When cubic silver magnesium fluoride Ag26MgF27 (space group Fm-3m, #225) is calculated with r2SCAN meta-GGA, the ρ is 6.98 g/cm³, the energy relative to competing phases is 32 meV per atom, the cohesive energy (E_coh) is 3.10 eV per atom and the density of states at the Fermi level is 0.04 per eV per atom. We ran r2SCAN's harmonic phonons on rhombohedral magnesium hafnate (space group R3c, #161) and found that its zero-point renormalization of the band gap at fixed lattice parameters (r2SCAN phonons) is -632 meV and its band gap renormalization at 300 K (fixed lattice, r2SCAN phonons) is -785 meV. We ran r2SCAN meta-GGA on orthorhombic iron hafnium oxide Fe3HfO8 (space group Immm, #71) and found that its cell volume per atom is 10.6 Å3/atom. Measurements on Zr5AlSn3 (P63/mcm) find a volume of 21.16 Å³/atom (diffraction). When hexagonal intermetallic Zr5AlSn3 (space group P63/mcm, #193) is calculated with r2SCAN meta-GGA, the cell volume per atom is 21.5 Å3/atom. When Ge replacing P in rhombohedral Ga4HgP4Se (space group R3m, #160) is calculated with the study of a defect (r2SCAN, against HSE06's band edges), the ΔEf of the defect at midgap under optimal growth conditions for its formation is 0.98 eV. We ran r2SCAN+rVV10 on a neutral vacancy on the Mg sublattice in orthorhombic ordered MgTe0.75Se0.25 (space group Pmn21, #31) and found that its change in net spin moment caused by a single vacancy is 0.00 μB. When the (151) orthorhombic intermetallic ScAl2 surface (space group Cmmm, #65) is calculated with r2SCAN meta-GGA, the surface energy is 1.45 J/m2. When the (01-18) surface of Hf4C3N (space group R-3m) is calculated with r2SCAN meta-GGA, the vacuum work function is 3.25 eV. We ran r2SCAN+rVV10 on the (12-32) surface of Rb6SBr4 (space group R-3c) and found that its surface energy is 0.23 J/m2. We ran r2SCAN meta-GGA on the (102) tetragonal intermetallic Pd2AgAl surface (space group P4/mmm, #123) and found that its surface energy is 1.41 J/m2. When the (0001) hexagonal intermetallic KIn2Bi2 surface (space group P-6m2, #187) is calculated with r2SCAN+rVV10, the vacuum work function is 2.00 eV. When Fe2SiO4 (fayalite, Pnma) is measured, the formation enthalpy is -1479.4 kJ/mol (298 K, assessed for consistency with phase equilibria). When rhombohedral ferrous orthosilicate (space group R3m, #160) is calculated with r2SCAN meta-GGA, the E_f is -2.04 eV per atom. We ran r2SCAN meta-GGA on the (131) surface of Fe2Ir (space group Cmcm) and found that its surface energy is 2.48 J/m2. We ran r2SCAN+rVV10 on a neutral Cd vacancy in CdSc2Se4 (space group Fd-3m) (Cd-rich) and found that its ΔEf is 3.14 eV. We ran r2SCAN meta-GGA on H in an interstitial position in orthorhombic intermetallic Pd2PtCu (space group Cmmm, #65) and found that its binding energy for single-H insertion is -0.06 eV, its lattice volume expansion due to a single hydrogen interstitial is 2.9 Å^3 and its ΔM_tot of the cell on adding one H atom is 0.00 μB. We ran r2SCAN+rVV10 on dimorphite (tetraarsenic trisulfide) (space group Pnma, #62) and found that its shear modulus is 7 GPa and its tensile modulus is 17 GPa.